Computed values

In experiments on MgSiN2 (Pna21), the smallest direct gap is 6.35 eV (film, optical transmittance). According to PBE, MgSiN2 (R3m) (+1.5% biaxial strain in the (0001) plane) has a computed lowest direct bandgap of 1.288 eV. According to LAK, TiTaCN (P4/mmm) (on the lattice of TiHfCN) has a DOS within ~0.2 eV of EF of 0.364 states/eV per atom and a ⟨vF⟩ of 7.843 10⁵ m/s. At the r²SCAN level, triclinic Hf3N6Ti2Zr (P-1, #2) (-1.6% biaxial strain in the (001) plane) shows a V/N of 10.8 Å^3/atom. At the PET-OMAD-S (machine-learned potential) level, cubic S2Ti (Fd-3m, #227) (at 4 GPa) (remark: without LO-TO splitting) shows a highest phonon wavenumber at q = 0 (without LO–TO splitting) of 389 cm-1. At the PBE level, Fe6GeSi (P4/mmm) (+2% biaxial strain in the (001) plane) shows a DOS within ~0.2 eV of EF of 0.752 states/eV per atom, a spin polarisation in the vicinity of the Fermi level of -59.22 %, a maximum site-projected spin moment of 2.275 Bohr magnetons, a strain energy Es of 3.368 meV atom⁻¹ and a half-trace of the in-plane stress tensor (compression negative) of 1.995 GPa. At the EAM (force field) level, tetragonal Ag2AlCu (P4/mmm, #123) shows a V/N of 15.8 Å^3/atom. At the PBEsol level, NbTiO4 (P4/mmm) shows an a-axis length of 3.445 Å, a lattice constant c of 4.869 Å, a density of 5.883 g/cm3, a mean NN distance of 2.108 Å and a closest interatomic contact involving niobium of 2.112 Å. According to r²SCAN, orthorhombic NiPdSi2 (Pmn21, #31) (+3% uniaxial strain along [001]) has a DOS within ~0.2 eV of EF of 0.259 states/eV per atom. According to PBEsol, monoclinic ordered YSc0.5Ga0.5N2 (P2/m, #10) has a transverse elastic wave velocity in the polycrystal of 4.131 km/s and an elastic Debye temperature θD of 591.1 K. Experimentally, Cl4CoLi2 (low temperature orthorhombic, Cmmm) has a = 7.139, b = 10.19, c = 3.594 Å (3.5 K, neutron powder diffraction, on the paper's own axes). At the PBEsol level, orthorhombic Cl4CoLi2 (Cmmm, #65) (+1% uniaxial strain along [010]) shows an a-axis length of 7.190 Å, a unit-cell parameter b of 10.15 Å, a lattice constant c of 3.452 Å, a density of 2.830 g/cm3, a mean NN distance of 2.430 Å and a d_min(Co–first shell) of 2.394 Å. According to PBEsol, orthorhombic TaW7 (Cmmm, #65) has a minimum optical phonon frequency ω_min at the Γ point (imaginary modes negative) of 48.46 cm-1. At the PBE level, orthorhombic ordered WGe0.2Si1.8 (Fmm2, #42) (-1.6% uniaxial strain along [010]) shows an a-axis length of 4.593 Å, a unit-cell parameter b of 22.56 Å, a lattice constant c of 7.930 Å, a density of 10.06 g/cm3, a mean NN distance of 2.596 Å and a d_min(W–first shell) of 2.581 Å.